r2SCAN+D3(BJ) gives S8SnVW2 (No. 44) (-2.25% (010) biaxial strain, out-of-plane dimension fixed) a density of states within about 0.4 eV of the Fermi level of 0.204 states/eV per atom, a spin polarisation near the Fermi level of 32.82 %, a largest spin moment on one atom of 1.252 μB, an energy relative to the unstrained cell of 15.02 meV/atom and a mean in-plane stress, positive in tension of -5.886 GPa.
MGGAC gives ordered GeS1.25Te0.75 (No. 156) a density of states within about 0.4 eV of the Fermi level of 0.358 states/eV per atom.
GGA-PBEsol gives Co2Fe3Mn3Ni4 (No. 10) (lattice parameters set to Mn3Fe3Pt2Ni4 values) a density of states within about 0.4 eV of the Fermi level of 1.084 states/eV per atom, a spin polarisation near the Fermi level of -29.22 % and a largest spin moment on one atom of 3.285 μB.
GGA-PBEsol gives Ca3Cu7MgZn (No. 160) a density of states within about 0.4 eV of the Fermi level of 0.481 states/eV per atom.
MS2 gives Ti3W2Rh (P4/mmm) a density of states within about 0.4 eV of the Fermi level of 0.974 states/eV per atom.
MS2 predicts that Ni2BiSbAs2 (P21) has a density of states within about 0.4 eV of the Fermi level of 0.386 states/eV per atom.
r²SCAN gives Ta3SnO8 (P2) a density of states within about 0.4 eV of the Fermi level of 0.373 states/eV per atom.
HSE predicts that Pd10SeS7 (P1) (-1% uniaxial strain along [010]) has a density of states within about 0.4 eV of the Fermi level of 0.319 states/eV per atom.
PBEsol+SOC gives MnPt15 (Pm-3m) a density of states within about 0.4 eV of the Fermi level of 1.117 states/eV per atom, a largest spin moment on one atom of 3.689 μB and a largest orbital moment on one atom, in size of 0.047 μB.
HSE gives Mo5Ta6W (No. 71) a density of states within about 0.4 eV of the Fermi level of 0.648 states/eV per atom.
GGA-PBEsol gives As8O8STe3 (No. 123) a density of states within about 0.4 eV of the Fermi level of 0.119 states/eV per atom.
GGA-PBEsol predicts that Fe2O9RuSr3 (No. 164) has a density of states within about 0.4 eV of the Fermi level of 0.395 states/eV per atom, a spin polarisation near the Fermi level of 24.94 % and a largest spin moment on one atom of 2.781 μB.
r²SCAN predicts that Ga2Mo (No. 180) (biaxially strained by +0.75% in the (0001) plane) has a density of states within about 0.4 eV of the Fermi level of 0.381 states/eV per atom, an energy relative to the unstrained cell of 1.896 meV/atom and a mean in-plane stress, positive in tension of 2.458 GPa.
GGA-PBEsol predicts that AgHfZr (No. 129) has a density of states within about 0.4 eV of the Fermi level of 0.684 states/eV per atom and an energy relative to the P4/mmm order of 0.169 meV/atom.
LAK gives Ga2S6Sr3 (No. 139) a density of states within about 0.4 eV of the Fermi level of 0.106 states/eV per atom.
LDA gives Ag8In3Sn (R3m) (remark: doubtful: the k-mesh, or the interpolation on it, may be too coarse) a density of states within about 0.4 eV of the Fermi level of 0.353 states/eV per atom.
r²SCAN gives Au5Os2Si (No. 55) a density of states within about 0.4 eV of the Fermi level of 0.548 states/eV per atom.
HSE gives BiCuNi8Sn2 (No. 156) a density of states within about 0.4 eV of the Fermi level of 0.431 states/eV per atom.
LDA predicts that GeNi9Sb2 (No. 123) has a density of states within about 0.4 eV of the Fermi level of 0.690 states/eV per atom.
GGA-PBEsol predicts that Ag2Mn2Se6Ti (No. 162) has a density of states within about 0.4 eV of the Fermi level of 0.585 states/eV per atom, a spin polarisation near the Fermi level of 30.05 % and a largest spin moment on one atom of 3.503 μB.
WC gives Al3GaInO8 (No. 8) (remark: doubtful: the average over energy may be far from the value at the Fermi level itself, and can even change the other way) a density of states within about 0.4 eV of the Fermi level of 0.424 states/eV per atom.
GGA-PBEsol predicts that Co2Cr2Nb3V (No. 63) has a density of states within about 0.4 eV of the Fermi level of 0.959 states/eV per atom, a shear modulus (Hill average) of 59.23 GPa, a Young's modulus (Hill average) of 163.4 GPa, a highest zone-centre vibration of the computed cell of 312.7 cm⁻¹, an energy relative to the I4mm order of -14.74 meV/atom and a Poisson's ratio (Hill average) of 0.379.
HSE gives Al6Ni5 (No. 71) a density of states within about 0.4 eV of the Fermi level of 0.291 states/eV per atom.
r²SCAN gives Mg2Pd9Sc (No. 166) a density of states within about 0.4 eV of the Fermi level of 0.611 states/eV per atom.
revTPSS predicts that O4PW (No. 63) (at 15 GPa) (remark: doubtful: a missing or small moment may come from starting with too little spin, or none) has a density of states within about 0.4 eV of the Fermi level of 0.517 states/eV per atom.
r²SCAN predicts that C3MnN3Rb (No. 225) (lattice parameters set to CsMnC3N3 values) has a density of states within about 0.4 eV of the Fermi level of 0.213 states/eV per atom, a spin polarisation near the Fermi level of -100 % and a largest spin moment on one atom of 1.485 μB.
GFN1-xTB (tight binding) gives niobium disulfide (No. 205) a density of states within about 0.4 eV of the Fermi level of 2.256 states/eV per atom, a Poisson's ratio (Hill average) of 0.387, a longitudinal speed of sound in a polycrystal of 4.411 km/s, a transverse speed of sound in a polycrystal of 1.894 km/s and an elastic Debye temperature of 247.2 K. In the lab, NbS2 (2H, P63/mmc) shows a Debye temperature of 259 K (calorimetric, heat capacity).
GGA-PBEsol predicts that CoNi4PtW6 (No. 38) (biaxially strained by -4.5% in the (100) plane) has a density of states within about 0.4 eV of the Fermi level of 0.843 states/eV per atom, an energy relative to the unstrained cell of 111.5 meV/atom and a mean in-plane stress, positive in tension of -28.96 GPa.
r²SCAN predicts that RhPdIn2 (P4/mmm) (P4/mmm order with 33% unlike pairs) (remark: doubtful) has a density of states within about 0.4 eV of the Fermi level of 0.421 states/eV per atom and an energy relative to the Fm-3m order of -21.55 meV/atom.
GGA-PBEsol gives Ca2Sc3O6 (C2/m) a density of states within about 0.4 eV of the Fermi level of 0.251 states/eV per atom, a shear modulus (Hill average) of 85.90 GPa, a Young's modulus (Hill average) of 212.0 GPa, a Poisson's ratio (Hill average) of 0.234, a longitudinal speed of sound in a polycrystal of 8.149 km/s and a transverse speed of sound in a polycrystal of 4.801 km/s.
HLE17 gives CaO10V4 (No. 25) (magnetic ordering: ferromagnetic) a density of states within about 0.4 eV of the Fermi level of 0.185 states/eV per atom, a spin polarisation near the Fermi level of 99.61 % and a largest spin moment on one atom of 0.936 μB.
r²SCAN predicts that Ag3BrCl2Te6 (No. 1) (at 1.5 GPa) (remark: doubtful: the average over energy may be far from the value at the Fermi level itself, and can even change the other way) has a density of states within about 0.4 eV of the Fermi level of 0.230 states/eV per atom.